Calculated properties

GaZr6N4 in Cmcm
functional: r2SCAN meta-GGA
optical reflectivity R at 450 nm: 52 %
optical reflectivity R at 550 nm: 51 %
optical reflectivity R at 633 nm: 57 %
optical reflectivity R at 650 nm: 58 %

CsAu2AsSe4 in I222
functional: r2SCAN+rVV10
electron occupation of the 5p subshell per cesium atom: 6.0
mean energy of the filled cesium 5p states measured from the valence band edge: -7.84 eV
electron occupation of the 5d subshell per gold atom: 9.6
mean energy of the filled gold 5d states measured from the valence band edge: -3.03 eV
electron occupation of the 4s subshell per arsenic atom: 1.5
mean energy of the filled arsenic 4s states measured from the valence band edge: -12.50 eV

cubic cadmium fluoride
functional: HSE06 hybrid DFT
calculated min. direct gap: 5.79 eV
calculated fundamental gap including spin–orbit effects: 5.21 eV
experiment: smallest direct gap 8.7 eV, band gap 8.0 eV (approximate)

C6H18Cl4MnN2 in P21/c
functional: r2SCAN+rVV10
electron occupation of the 2p subshell per nitrogen atom: 3.9
mean energy of the filled nitrogen 2p states measured from the valence band edge: -8.28 eV
electron occupation of the 1s subshell per hydrogen atom: 0.6
mean energy of the filled hydrogen 1s states measured from the valence band edge: -6.27 eV
electron occupation of the 3d subshell per manganese atom: 5.2
mean energy of the filled manganese 3d states measured from the valence band edge: -1.94 eV

La2MgNi3Ga4 in P-4m2
functional: r2SCAN meta-GGA
Drude plasma frequency: 3.86 eV
RMS Fermi velocity: 3.99 ×10⁵ m/s
product of electrical resistivity ρ and carrier mean free path λ: 13.8 ×10⁻¹⁶ Ω m²
smallest principal plasma frequency: 2.22 eV
maximum plasma energy ħω_p: 4.46 eV
resistivity scaling figure of merit ρλ for the best axis: 10.4 ×10⁻¹⁶ Ω m²

K3NpMo2O10 in P-1, recoil-free γ-ray resonance absorption by neptunium-237
functional: r2SCAN meta-GGA
isomeric shift of Np referred to NpAl2: -22 mm/s

C17H10Br2F2N6 in P21/m
functional: r2SCAN+SOC
bandgap (r2SCAN, SOC included): 2.77 eV

CuNi2Te3 in P21/m
functional: r2SCAN+rVV10
formation enthalpy: -0.12 eV/atom

Cs3OF in P21/m
functional: r2SCAN+rVV10
in-plane effective electron mass m*_e,∥: 0.45 m_e
electron DOS effective mass: 0.48 m_e
effective density of states in the conduction band at 300 K: 8.3e+18 cm⁻³
spacing of the two lowest CBs: 0.79 eV
m_h*: 5.5 m_e
in-plane hole mass: 3.8 m_e

Sc10As3Se3 in P-62m
functional: r2SCAN meta-GGA
slope of ln(magnetic moment) vs. ln(volume): 1.59
bulk modulus under hydrostatic loading: 90.5 GPa

pyroxene CaCoGe2O6
functional: r2SCAN+U
electron effective mass in a direction tilted 7 degrees from the c axis: 0.38 m_e
electron mass in a direction 7° away from the perpendicular to the b–c plane: 0.39 m_e
b-axis electron effective mass: 0.43 m_e

SrAgInF6 in P42nm
functional: r2SCAN shifted to the HSE06 gap
refractive index at 589 nm (E ⊥ c): 1.48
n (E ∥ c, λ = 589 nm): 1.50

CsTl(SO4)2 in R-3
functional: r2SCAN meta-GGA
effective mass of holes in the a–b plane: 5.6 m_e
m_h* (∥ c): 6.5 m_e

Sc4Mg3Co in P4/mmm
functional: r2SCAN meta-GGA
average Bader volume per Sc atom: 16.7 Å³
average Bader volume per Mg atom: 25.1 Å³
average Bader volume per Co atom: 30.0 Å³

BaAgGe in Pmma
functional: r2SCAN meta-GGA
ρλ along the worst axis: 57.0 ×10⁻¹⁶ Ω m²

Au2GaSb in R3m, recoil-free γ-ray resonance absorption by antimony-121
functional: r2SCAN meta-GGA
isomeric shift of Sb referred to InSb: -2.33 mm/s
Mössbauer quadrupole coupling of antimony: 0.93 mm/s
V_zz(Sb): -2.12 ×10²¹ V/m²
EFG asymmetry (Sb): 0.00

Rb4Cd3Br10 in I4/mmm
functional: r2SCAN+SOC
spin splitting of the valence band: 0.00 meV
spin-splitting parameter α of the valence band: 0.00 eV Å
spin splitting Δ_CB: 0.00 meV
conduction-band spin-splitting constant α: 0.00 eV Å

EuPtIn in Pnma
functional: r2SCAN meta-GGA
remark: metallic, and in good metals electrons carry most of the heat
ratio of bulk modulus to shear modulus: 2.92
longitudinal sound velocity v_L: 3.27 km s⁻¹
S-wave velocity V_S: 1.59 km s⁻¹
mean sound velocity v_m: 1.78 km s⁻¹
Debye temperature θ_D: 186 K
amorphous limit of the lattice thermal conductivity: 0.44 W m-1 K-1

Ca3Ni2Ga4 in C2/m
functional: r2SCAN meta-GGA
average Bader volume per Ca atom: 15.0 Å³
average Bader volume per Ni atom: 21.2 Å³
average Bader volume per Ga atom: 23.6 Å³

Ca2PdPt2 in C2/c
functional: r2SCAN meta-GGA
D(E_F) with spin-orbit interaction: 0.37 per eV per atom

Fe6GaAl5 in Cmmm
functional: r2SCAN meta-GGA
electron occupation of the 3d subshell per iron atom: 6.8
centroid of the occupied Fe 3d PDOS (E_F = 0): -2.83 eV
electron occupation of the 4s subshell per gallium atom: 1.1
centroid of the occupied Ga 4s PDOS (E_F = 0): -7.89 eV
electron occupation of the 4p subshell per gallium atom: 2.6
centroid of the occupied Ga 4p PDOS (E_F = 0): -4.35 eV

scandium(III) telluride in P-1
functional: r2SCAN shifted to the HSE06 gap+SOC
calculated onset energy in excess of the band gap E_g: 0.55 eV
direct absorption onset at α = 10 μm⁻¹: 1.75 eV
589 nm absorption coefficient due to k-conserving transitions: 22 per μm
maximum theoretical PV efficiency for a 0.5-micrometer-thick absorber (direct absorption only): 8.0 %

C11H15NO in P-1
functional: r2SCAN+rVV10
calculated electronic band gap: 4.16 eV

AuSbAs in P213
functional: r2SCAN meta-GGA
wavelength of the reflectance dip: 510 nm
reflectivity at the dip wavelength: 57 %

YRh2Si2 in P4/nmm
functional: r2SCAN meta-GGA
formation enthalpy: -1.13 eV/atom

FrLaMnSe3 in Cmcm
functional: r2SCAN+rVV10
formation enthalpy: -1.69 eV/atom

Ca2SF2 in P-3m1
functional: r2SCAN meta-GGA
electron DOS effective mass: 0.73 m_e
effective density of states in the conduction band at 300 K: 1.6e+19 cm⁻³
spacing of the two lowest CBs: 1.52 eV
m_h*: 1.9 m_e
hole density-of-states effective mass: 5.5 m_e
effective DOS N_v (T = 300 K): 3.2e+20 cm⁻³

C14H8Cl2N4O2 in C2/m
functional: r2SCAN+rVV10
formation enthalpy: -0.08 eV/atom

ordered Ba0.75Ca0.25Mg2 in R3m
functional: r2SCAN meta-GGA
formation enthalpy: -0.09 eV/atom

Pd3Pt3Ge2 in Pmmm
functional: r2SCAN meta-GGA
real part of the dielectric function at 633 nm: 14
optical dielectric constant (imaginary part, 633 nm): 44

MgB in R-3m
functional: r2SCAN meta-GGA
avg. Bader charge (Mg): 1.06 e
avg. Bader charge (B): -1.06 e

Ti2PdPtSn2 in Pm
functional: r2SCAN meta-GGA
valence-band separation E_v1 − E_v2: 0.00 eV